First-principles data

indium monosulfide (No. 225) was studied in PBEsol, where its mass density equals 5.60 g/cm3 and its DOS(E_F) equals 0.52 per eV per atom. In the lab, InS (orthorhombic, Pnnm) shows a density of 5.2 g/cm³ (298 K).

Within r2SCAN, strontium stannate (No. 74) is found to have a magnetization M of 0.00 μB/atom.

lead(II) chloride (No. 225) was studied in r²SCAN+rVV10, where its static k value equals 27.7. Measurements on PbCl2 (Pnma) find a static permittivity of 33.5 (293 K, at 500 kHz).

Hg3ZrTe2Br6 (No. 164) was studied in r²SCAN+rVV10, where its heat of formation equals -0.91 eV per atom.

Within r2SCAN, Na3AlBi2 (No. 72) is found to have an ion-clamped dielectric constant of 10.63.

ScIn3Cl6 (No. 14) was studied in r²SCAN+rVV10, where its magnetization M equals 0.00 μB/atom.

InBi (I4/mmm) was studied in r²SCAN+rVV10, where its average volume per atom equals 29.6 Å3/atom. In the lab, InBi (P4/nmm) shows a volume of 29.88 Å³/atom (diffraction).

LiTaMoO6 (No. 60) was studied in r2SCAN, where its heat of formation equals -2.52 eV per atom.

Cs2TlH2 (No. 166) was studied in r2SCAN, where its heat of formation equals -0.20 eV per atom.

Cs2KBi (No. 194) (pair: Cs K) was studied in a learned potential, where its energy cost of the most favorable two-atom site exchange from a machine learning interatomic potential, in cells relaxed by that potential and not by DFT equals 0.25 eV and its MLIP energy of the most stable alternative ordering relative to the crystal (smallest cells, or any cell if clearly below the crystal, relaxed with the MLIP but not DFT) equals 34 meV/atom.

antiferroelectric PZO was studied in r2SCAN, where its highest hole effective mass in any crystal direction equals 1.21 mₑ, its energy separation to the next band at the valence band maximum equals 0.39 eV, its smallest vertical gap to the next band up among states near the conduction band edge equals 0.47 eV, its minimum energy spacing between the highest and second-highest valence bands near the band edge equals 0.00 eV, its magnitude of the exchange splitting of the conduction band edge equals 0.00 eV and its absolute VBM offset between spin channels equals 0.00 eV.

InSCl (No. 11) was studied in r²SCAN+rVV10, where its mass density equals 4.11 g/cm3, its decomposition energy (negative if stable) equals 34 meV/atom and its atomization energy per atom equals 3.39 eV per atom.

AcHO (No. 215) was studied in r2SCAN, where its mass density equals 7.57 g/cm3, its decomposition energy (negative if stable) equals 8 meV/atom and its atomization energy per atom equals 5.25 eV per atom.

Within r2SCAN, Cs2SnCl4 (No. 41) is found to have a r2SCAN electronic dielectric constant of 3.02.

Within r²SCAN+rVV10, HgAl2Te4 (No. 82) is found to have a magnetization M of 0.00 μB/atom.

Cs2I5Br (Cm) was studied in DD-RSH-CAM with spin-orbit coupling, where its theoretical bandgap equals 2.95 eV.

CsBaNiGa (No. 63) was studied in r2SCAN, where its magnetization M equals 0.10 μB/atom.

PrMgPdZn3 (No. 38) was studied in r2SCAN (remark: 4f moments left out), where its magnetization M equals 0.00 μB/atom.

Within DD-RSH-CAM with spin-orbit coupling, KBaTiTaO6 (R3m) is found to have a theoretical bandgap of 4.61 eV.

ScMo2AlC2 (No. 194) was studied in linear response in PBEsol, where its electron-phonon coupling constant λ equals 0.40.

BaMg2Sn2 (P4/nmm) was studied in r²SCAN+rVV10, where its mass density equals 4.87 g/cm3, its decomposition energy (negative if stable) equals 9 meV/atom, its atomization energy per atom equals 3.15 eV per atom and its DOS(E_F) equals 0.22 per eV per atom.

Sn3Te2Br2 (No. 166) was studied in r²SCAN+rVV10, where its magnetization M equals 0.00 μB/atom.

Li2TaN2 (No. 164) was studied in r2SCAN, where its average volume per atom equals 9.3 Å3/atom.

Y2AsO4(N3) (P-1) was studied in r2SCAN, where its ion-clamped dielectric constant equals 3.55.